DFT results

Calculations on ferroelectric orthorhombic zirconium oxide with DD-r²SCANH with spin-orbit coupling yield a DD-r2SCANH minimum direct gap minus fundamental gap of 0.15 eV.
Calculations on the (101) SrPd₂Sb₂ surface (P4/nmm) with r²SCAN+rVV10 yield a surface energy γ of 0.93 J/m².
Calculations on Zr₃S (Cmcm) with r²SCAN+rVV10 yield a modulus of rigidity of 60 GPa and a Young's modulus E of 156 GPa.
Calculations on SrPdSn₃ (I4mm) with DFT-r2SCAN yield a calculated density of 6.94 g/cm^3, an energy above the lowest-energy combination of other phases of -15 meV per atom, an atomisation energy per atom of 3.73 eV atom⁻¹ and a DOS at the Fermi level of 0.36 per eV per atom.
Calculations on Sm₂Se₂S (Pnma) with r²SCAN+rVV10 (remark: 4f moments left out) yield a magnetization M of 0.00 μB/atom.
Calculations on Hf₁₂Sn₃OsO₃₂ (C2) with DFT-r2SCAN yield a calculated density of 9.14 g/cm^3, an energy above the lowest-energy combination of other phases of 54 meV per atom and an atomisation energy per atom of 7.07 eV atom⁻¹.
With DFT-HSE06, we obtain for stannite copper cadmium germanium sulfide a calculated smallest valence-to-conduction band separation at the same k-point of 1.60 eV and a calculated E_gap with SO coupling of 1.59 eV. Experiment gives Cu2CdGeS4 (orthorhombic wurtzite-like, Pmn21) a band gap of 2.05 eV (quoted from earlier experiment). Experiment gives Cu2CdGeS4 (orthorhombic, Pmn21) a band gap of 2.05 eV.
With PBEsol, Reuss's bound at 300 K, we obtain for scheelite-type BaMoO4 (I41/a) a Reuss-averaged bulk modulus at 300 K (PBEsol) of 59.2 GPa. When it is measured, the bulk modulus is 56 GPa (scheelite, high-pressure synchrotron powder X-ray diffraction).
Calculations on the (211) Ti₄N₅ surface (I4/m) (slab: large) with DFT-r2SCAN yield a chlorine adsorption energy calculated with the r²SCAN functional of -2.76 eV, an OH adsorption energy (r2SCAN) of -2.45 eV and a difference in adsorption energy (Cl minus OH) at the r2SCAN level of -0.307 eV.
With DFT-r2SCAN, we obtain for SrSc15Ge32 (Cm) a modulus of rigidity of 51 GPa and a Young's modulus E of 127 GPa.
With DFT-r2SCAN, we obtain for K₂ZnSnTe₄ (I4̄2m) a ΔH_f of -0.78 eV atom⁻¹.
With r²SCAN+rVV10, we obtain for Fe₂IrGa (F4̄3m) a calculated density of 12.09 g/cm^3, an energy above the lowest-energy combination of other phases of 16 meV per atom, an atomisation energy per atom of 5.38 eV atom⁻¹ and a DOS at the Fermi level of 0.63 per eV per atom.
With DFT-r2SCAN, we obtain for the (202̄1) Sc₂Ni₁₂P₇ surface (P6̄) (spin-restricted) a surface energy γ of 1.54 J/m².
Calculations on Zr₈C₄N₃ (C2/m) with DFT-r2SCAN yield a surface energy for the energetically favored orientation and termination of 1.65 J/m².
Calculations on perovskite gadolinium scandate (face: (1 0 1)) with a learned potential, on slabs that it relaxed and DFT didn't yield a mean surface energy γ of the equilibrium morphology (slabs relaxed by ML force field, not by DFT) of 1.58 J/m², an area fraction of the dominant facet family in the Wulff shape (MLIP-relaxed slabs, no DFT relaxation) of 57 %, a flatness of the equilibrium crystal shape from slabs relaxed with a machine-learning potential rather than DFT of 1, an elongation of the Wulff construction from slabs optimized with a machine learning interatomic potential but not with DFT of 1.07, a Wulff particle sphericity Ψ (surface slabs relaxed by a machine-learning force field, not DFT) of 0.933 and a {101} contribution to the surface area of the equilibrium crystal shape (ECS), from slabs optimized with an ML potential rather than DFT of 0.00 %.
With r²SCAN (on a learned potential's structures, which DFT didn't relax again where its forces were small, with any size correction from that potential's own relaxations), we obtain for Ba₂TbNbO₆ (I4/m) a lowest energy barrier for long-range migration of interstitial Cu of 1.202 eV.
Calculations on Ba₁₈Sr₃₅SnO₅₄ (P1) with DFT-r2SCAN yield a calculated density of 5.42 g/cm^3, an energy above the lowest-energy combination of other phases of 35 meV per atom and an atomisation energy per atom of 5.22 eV atom⁻¹.
With DFT-r2SCAN, we obtain for the (100) HgPdP₂O₇ surface (C2/c) a VBM depth below vacuum of 5.82 eV.
Calculations on Fe₅Al₂Si (I4/mmm) with DFT-r2SCAN (remark: the magnetic order is undecided) yield a magnetization M of 0.00 μB/atom.
Calculations on HfSnO3 (Pbam) with HSE06, of the electrons alone, at long wavelengths yield a birefringence of 0.072 and an index of refraction of 2.268.
Calculations on MnGa7Ta8F48 (P1) with DFT-r2SCAN yield an incompressibility of 8 GPa.
Calculations on FeW23N48 (C222) with DFT-HSE06 yield a calculated energy gap of 1.40 eV.
Calculations on Al₄SiC₄ (P6₃mc) with r²SCANh yield a calculated smallest valence-to-conduction band separation at the same k-point of 2.74 eV, a calculated density of 3.05 g/cm^3 and an energy above the lowest-energy combination of other phases of 52 meV per atom. In the lab, Al4SiC4 (P63mc) shows a smallest direct gap of 3.2 eV (hexagonal wurtzite-type Al4SiC4, phase modulated spectroscopic ellipsometry) and a density of 3.03 g/cm³ (hexagonal).
With DFT-r2SCAN, we obtain for the (0001) ZrNb₂Fe₉ surface (P3m1) (slab: large) a fluorine adsorption energy calculated with the r²SCAN functional of -2.009 eV.